Calculations on NiAg6 (R-3m) (on the lattice of PdAg6) with GGA-PBEsol yield a DOS within ~0.2 eV of EF of 0.394 states/eV per atom.

With r²SCAN, we obtain for CoAgPtNiAl4 (Pmmm) a DOS within ~0.2 eV of EF of 0.314 states/eV per atom, a spin polarization near EF of -16.75 % and a largest local spin magnetic moment μ_spin of 1.104 μ_B.

With DFT-LDA, we obtain for Ni3Sn4 (C2/m) (-3.6% uniaxial strain along [100]) (remark: doubtful: the average over energy may be far from the value at the Fermi level itself, and can even change the other way) a DOS within ~0.2 eV of EF of 0.417 states/eV per atom.

Calculations on Ca2CrO4 (I4/mmm) with DFT-LDA yield a DOS within ~0.2 eV of EF of 0.339 states/eV per atom, a spin polarization near EF of 83.28 % and a largest local spin magnetic moment μ_spin of 1.577 μ_B.

With GGA-PBEsol, we obtain for Ag5Pd3 (P2/m) (on the lattice of Ag5Cu3) a DOS within ~0.2 eV of EF of 0.375 states/eV per atom.

Calculations on CaCo2As2 (I4/mmm) with r²SCAN yield a DOS within ~0.2 eV of EF of 0.433 states/eV per atom, a spin polarization near EF of 14.31 %, a largest local spin magnetic moment μ_spin of 0.867 μ_B and an orbital magnetic moment μL of the most magnetic species of 0.025 μ_B. Experiment gives it an ordered moment of 0.37 μB (for Co, 10 K, saturation magnetisation).

Calculations on WC-type TaC with TPSS yield a DOS within ~0.2 eV of EF of 0.850 states/eV per atom and a mean carrier speed at the Fermi energy of 3.627 10⁵ m/s.

With MS2, we obtain for PdIn (C2/m) a DOS within ~0.2 eV of EF of 0.365 states/eV per atom.

With r²SCAN, we obtain for PdPt5 (C2/m) (-0.75% uniaxial strain along [010]) a DOS within ~0.2 eV of EF of 1.715 states/eV per atom, an E(ε) − E(0) of 0.489 meV atom⁻¹ and an axial stress under uniaxial loading (tensile positive) of -1.585 GPa.

With DFT-LDA, we obtain for MnPt4Cd3 (Pmmm) a DOS within ~0.2 eV of EF of 0.293 states/eV per atom, a spin polarization near EF of -12.08 % and a largest local spin magnetic moment μ_spin of 3.810 μ_B.

With SG4, we obtain for LaZrN2 (R-3m) (+2.25% biaxial strain in the (0001) plane) a DOS within ~0.2 eV of EF of 0.262 states/eV per atom, a mean carrier speed at the Fermi energy of 7.539 10⁵ m/s, an E(ε) − E(0) of 13.53 meV atom⁻¹ and an average in-plane stress (σxx + σyy)/2 (tensile > 0) of 6.797 GPa.

Calculations on MnFe3 (R-3m) (+2.4% uniaxial strain along [0001]) with DFT-LDA yield a DOS within ~0.2 eV of EF of 1.317 states/eV per atom, a mean carrier speed at the Fermi energy of 2.582 10⁵ m/s, a spin polarization near EF of 46.64 % and a largest local spin magnetic moment μ_spin of 1.965 μ_B.